sulvanite Cu3NbS4 (P-43m) was studied in Boltzmann equation in PBEsol, where its mean phonon contribution to the thermal conductivity κ_ph (300 K, PBEsol) equals 5.30 W m-1 K-1. Experiment gives it a thermal conductivity of 2.71 W/(m K) (polycrystal, 323 K, laser flash).